- Ge2SSe in P2_1/m, ultrathin sheet, 2L: optB88-vdW ionization potential 4.87 eV [experimental value: Ge2SSe (alloy, Pnma): ionisation energy 5.6 eV (XPS)]
- Hg5SSe4 in R3m, (11-20) surface, 4.3 Å film: PBEsol ionization potential 5.37 eV